Computed values

| compound | space group | case | theory | result | experiment |
|---|---|---|---|---|---|
| cubic BeCoNiGe | F-43m | - | PBEsol | length of lattice vector a 5.490 Å; density 7.998 g cm⁻³; mean nearest-neighbour distance 2.377 Å; minimum interatomic distance 2.377 Å | - |
| GeBi2Te4 | R-3m | - | rev-vdW-DF2 | length of lattice vector a 4.361 Å; cell parameter along the c axis 41.34 Å; density 7.325 g cm⁻³; mean nearest-neighbour distance 3.048 Å; mean layer spacing 13.78 Å | a = 4.328, c = 41.358 Å (powder XRD), density = 7.54 g/cm³ (hexagonal, experimental density) |
| rhombohedral Ta5Al2C3 | R-3m | - | PBE | length of lattice vector a 3.100 Å; cell parameter along the c axis 49.87 Å | - |
| orthorhombic AlSb | Cmc21 | Mg_Al, under +0.5% of biaxial strain in the (11-20) plane, 1 in 16 | PBEsol | length of lattice vector a 4.333 Å; cell parameter along the b axis 7.570 Å; cell parameter along the c axis 7.196 Å; ⟨dNN⟩ (dopant site, 4-fold coordination) 2.767 Å; change in cell volume per atom -0.025 % | - |